Crystal	Symmetry	Case	Theory	Result	lab value
SnSiGe2	P3m1	-	PBE	lattice constant a 4.180 Å; lattice constant c 20.51 Å	-
alpha′-Ag3In	Pm-3m	Sn substituting for In, 1 in 8	PBE	lattice constant a 4.241 Å; mean distance from the doped site to its 12 nearest neighbours 3.011 Å; change in volume per atom 0.551 %	-
As2Te3	C2/m	-	PBE+D3(BJ)	lattice constant a 14.08 Å; lattice constant b 4.034 Å; lattice constant c 9.726 Å; density 6.444 g/cm³; mean distance to the nearest neighbour 2.746 Å; β of the conventional cell 96.23 °	a = 14.337, b = 4.015, c = 9.887 Å (powder diffraction, on the paper's own axes), density 6 g/cm³ (300 K)
Mg5O7Zn2	C2/m	In dopant on a Zn site, 1 of 6 replaced	r2SCAN	lattice constant a 9.562 Å; lattice constant b 4.255 Å; lattice constant c 6.751 Å; mean distance from the doped site to its 6 nearest neighbours 2.212 Å; change in volume per atom 3.175 %	-